First-principles data

## GaCuSeS (#24)
HSE06 results
volume per atom: 20.5 Å^3/atom

## PNH2F2 (#11)
r2SCAN+D4 results
volume per atom: 12.4 Å^3/atom
experimental value: PNH2F2 (P21/c): volume 12.36 Å³/atom (diffraction)